{"formula": "VSe", "sg": "Fm-3m", "case": "started as R-3m", "xc": "LDA", "remark": "not the ground state; doubtful: it includes the strain energy of another functional's geometry", "ΔE relative to the B1 phase [meV per atom]": 0.63}
{"formula": "ordered NaLiTe0.5Se0.5", "sg": "R3m", "xc": "r2SCAN", "cell volume per atom [Å³/atom]": 25.2}
{"formula": "wurtzite AlN", "case": "+2.4% uniaxial deformation along [0001]", "expt.": "unstrained AlN (wurtzite, P63mc): band gap = 6.28 eV (300 K)", "xc": "GW (G₀W₀@PBE)", "calculated E_g (direct) [eV]": 5.628}
{"formula": "rhombohedral CrCl3", "case": "-2.25% uniaxial deformation along [11-20]", "expt.": "unstrained CrCl3 (R-3): optical gap = 1.76 eV (single crystal, low-temperature absorbance)", "xc": "r2SCAN+rVV10", "calculated E_g [eV]": 2.40}
{"formula": "As2Si3O9", "sg": "P6_3/m", "xc": "MACE-MPA-0+D3(BJ) (machine-learned potential)", "remark": "without LO-TO splitting", "highest optical phonon frequency at Γ [1/cm]": 1052}
{"formula": "Sc2GaAlO6", "sg": "Cm", "case": "-1.5% uniaxial strain along [100]", "xc": "MACE-MPA-0 (machine-learned potential)", "cell volume per atom [Å³/atom]": 11.0}
{"formula": "Mn2HgSeTe2", "sg": "P3m1", "xc": "PBEsol", "remark": "not the ground state", "maximum atom-resolved spin moment [μ_B]": 4.326}
{"formula": "copper zinc tin oxide CuZnSn2O6", "sg": "R3", "xc": "vdW-DF-cx", "net magnetic moment μ [Bohr magnetons per atom]": 0.10}
{"formula": "ordered CaW0.5Mo0.5O4", "sg": "C2", "case": "biaxially strained by -1% in the (010) plane", "xc": "PBE", "distance from O to its farthest first-shell neighbor [angstrom]": 1.927, "out-of-plane strain normal to (010) [%]": 1.540}
{"formula": "AuGaSSe", "sg": "Cm", "case": "biaxially strained by -1% in the (001) plane", "xc": "PBE+D3(BJ)", "average v_F [10⁵ m/s]": 3.024, "energy difference ΔE with respect to the unstrained lattice [meV per atom]": 1.738, "mean in-plane stress σ_∥ (positive = tensile) [GPa]": -1.257}
{"formula": "Ga2O3", "sg": "P-3m1", "xc": "PBEsol", "hole effective mass m_h* harmonically averaged over directions [m0]": 0.779}
{"formula": "ordered Hf0.75Ti0.25O2", "sg": "Immm", "case": "-3% uniaxial deformation along [100]", "xc": "PBEsol", "remark": "doubtful", "CBM effective mass [m0]": 1.12}
{"formula": "aluminum niobium oxide AlNbO4", "sg": "Pbcn", "xc": "r2SCAN", "ΔH_f [eV per atom]": -3.08}
{"formula": "ordered GaTe0.5Se0.5", "sg": "R3m", "xc": "PBE+D3(BJ)", "lattice parameter along the a axis [angstrom]": 3.939, "lattice constant c [angstrom]": 24.30, "volumetric mass density [g cm⁻³]": 5.279, "avg. NN distance r_NN [angstrom]": 2.517, "minimum first-shell coordination distance d_min of Se [angstrom]": 2.533, "distance from Se to its farthest first-shell neighbor [angstrom]": 2.533}
{"formula": "titanium vanadium oxide TiVO4", "sg": "I-4m2", "case": "in the TiNbO4 lattice", "xc": "r2SCAN", "net magnetic moment μ [Bohr magnetons per atom]": 0.17}
{"formula": "Ir-Rh-Co-Al compound Ir2RhCoAl4", "sg": "P4/mmm", "xc": "PBE", "ΔH_f [eV per atom]": -0.87}
{"formula": "GaS", "case": "sheet, +1.2% biaxial strain in its plane", "xc": "r2SCAN", "remark": "without LO-TO splitting", "highest optical phonon frequency at Γ [1/cm]": 365}
{"formula": "Ba3CaTa2O9", "sg": "P63/mmc", "xc": "MACE-MPA-0 (machine-learned potential)", "ΔH_f [eV per atom]": -3.18}
{"formula": "ordered Ge0.5Sn0.5O2", "sg": "Cmmm", "xc": "GW (G₀W₀@LDA)", "calculated E_g (direct) [eV]": 2.863}
{"formula": "ordered ZnSe0.75Te0.25", "sg": "P3m1", "xc": "r2SCAN", "elastic stiffness constant C13 [GPa]": 33.45, "elastic stiffness constant C33 [GPa]": 119.3, "elastic stiffness constant C44 [GPa]": 23.20, "ν (Hill average)": 0.298, "longitudinal wave speed c_L in a polycrystal [km/s]": 4.253, "transverse acoustic velocity v_T in polycrystalline form [km/s]": 2.279}
{"formula": "magnesium zinc oxide Mg5ZnO6", "sg": "Cmmm", "case": "at 12 gigapascals", "xc": "PBEsol+D3(BJ)", "CBM effective mass [m0]": 0.34}
{"formula": "ordered Sn0.5Si0.5O2", "sg": "Cmmm", "xc": "GW (G₀W₀@LDA)", "calculated E_g (direct) [eV]": 4.635}
{"formula": "Pd-Ni compound PdNi7", "sg": "C2/m", "xc": "r2SCAN", "remark": "doubtful: it includes the strain energy of another functional's geometry", "ΔH_f [eV per atom]": 0.03}
{"formula": "CaMgAsI", "sg": "Pmm2", "xc": "PBEsol", "ε(0)": 10.0}
{"formula": "Ag2ZnGeS4", "sg": "I-4", "case": "biaxially strained by +0.75% in the (001) plane", "expt.": "unstrained Ag2ZnGeS4 (tetragonal, I-42m): band gap = 2.5 eV", "xc": "GLLB-SC", "calculated E_g [eV]": 2.03}
{"formula": "In2NSb", "sg": "P-4m2", "xc": "r2SCAN", "remark": "doubtful", "D(E) averaged from about 0.2 eV below to about 0.2 eV above E_F [states/eV per atom]": 0.386, "average v_F [10⁵ m/s]": 5.256}
{"formula": "LaYCuO4", "sg": "Aem2", "xc": "MACE-MPA-0 (machine-learned potential)", "ΔH_f [eV per atom]": -2.71}
{"formula": "MoSeTe", "sg": "P-6m2", "case": "+2.25% axial strain along [1-100] at fixed cross-section", "xc": "PBE+D3(BJ)", "lowest optical-branch frequency at the BZ center (negative for an imaginary mode) [1/cm]": 29.17}
{"formula": "B3 AgCl", "expt.": "AgCl (Fm-3m): Debye temperature = 180 K (calorimetric, Debye fit near T = 0.3 theta); AgCl (cerargyrite, Fm-3m): Poisson's ratio = 0.41; AgCl (rock salt, Fm-3m): longitudinal speed of sound = 3.114 km/s (295 K, Hill average of single-crystal elastic constants, ultrasonic pulse), transverse speed of sound = 1.194 km/s (293 K, Hill average of single-crystal constants, ultrasonic pulse)", "xc": "rev-vdW-DF2", "ν (Hill average)": 0.493, "longitudinal wave speed c_L in a polycrystal [km/s]": 2.788, "transverse acoustic velocity v_T in polycrystalline form [km/s]": 0.335, "Debye temperature Θ_D from the average sound velocity [K]": 38.00}
{"formula": "SnZr2N4", "sg": "Imma", "xc": "PBE", "ΔH_f [eV per atom]": -0.86}
{"formula": "Nb2Mo2CN3", "sg": "P2/m", "xc": "r2SCAN", "calculated E_g [eV]": 0.00}
{"formula": "strontium ruthenium niobium oxide Sr2RuNbO6", "sg": "C2/m", "case": "biaxially strained by -1.6% in the (001) plane", "xc": "MACE-MPA-0 (machine-learned potential)", "energy difference ΔE with respect to the unstrained lattice [meV per atom]": 4.310, "mean in-plane stress σ_∥ (positive = tensile) [GPa]": -3.307}